PBE run on Na3HF2 [C2/m], (100) facet, thickness t = 10.0 Å finished: electron affinity = 1.0 eV
PBE run on PbCdSSe [R3m], (11-20) facet, thickness t = 10.4 Å (remark: doubtful: it includes the strain energy of another functional's geometry) finished: surface energy = 0.2 J/m2
MACE-MPA-0+D3(BJ) (machine-learned potential) run on GeSi2N4 [Pm] finished: volume = 11 Å³/atom
r2SCAN run on BaNCSCl [P21/m], (010) surface, 4.6 Å film finished: electron affinity = 2.1 eV
PBEsol run on Cu3TaSeS3 [R3m] finished: density = 5.530 g/cm³, mean distance to the nearest neighbour = 2.326 Å, lattice constant a = 7.819 Å, lattice constant c = 9.303 Å, mean distance from S to its 4 nearest neighbours = 2.321 Å, mean distance from Se to its 4 nearest neighbours = 2.462 Å
LDA run on ordered RbH2Zn0.5Cd0.5OI3 [P1] (remark: doubtful: it includes the strain energy of another functional's geometry) finished: energy of mixing from RbH2CdOI3 and RbH2ZnOI3 in the Cc structure = -1.230 meV/atom
SevenNet-l3i5 (machine-learned potential) run on double perovskite Ba2AgO6I, Te_I defect, sublattice concentration 1/4 finished: substitution energy = -1.9 eV
PBEsol run on α-sodium disulfide (remark: doubtful: it includes the strain energy of another functional's geometry) finished: formation energy = -0.8 eV/atom [lab value: formation enthalpy = -1.03 eV/atom (298 K)]
HSE06 run on Pb3SSe2 [Immm], (001) facet, thickness t = 12.8 Å finished: computed band gap = 1.5 eV
PBEsol run on delafossite CuInO2 [R-3m], (10-10) surface, 5.7 Å film finished: work function = 5.6 eV
LDA run on CdSnAs2 [R-3m], (11-20) surface, 6.0 Å film finished: work function = 4.6 eV
SevenNet-0 (machine-learned potential) run on L12 LaTl3 [Pm-3m], (111) facet, thickness t = 11.1 Å finished: surface energy = 0.4 J/m2
PBEsol run on WSeS (tungsten sulfoselenide) [P3m1] finished: computed widest gap near the Fermi level = 0.760 eV, computed gap between filled and empty levels = 0.760 eV [lab value: WSeS (R3m): optical gap = 1.84 eV (film, 1 layer, photoluminescence band centre)]
PBE run on strontium copper arsenide (SrCu4As2) [R-3m], (10-10) facet, thickness t = 4.9 Å finished: density of states within about 0.2 eV of the Fermi level = 0.600 states/eV per atom
PBEsol run on NbSe2 (niobium diselenide), neutral V_Se defect in a sheet, 36-atom supercell finished: height between the outermost atoms = 3.415 Å, mean outward shift of the defect site's first shell of neighbours = 0.261 Å, largest shift of a host atom = 0.572 Å
PBE run on Cu2NiO4 [Imma] (remark: doubtful: the cell and its end members may not have kept one structure) finished: energy of mixing from Ni3O4 and Cu3O4 in the Fd-3m structure = -72.77 meV/atom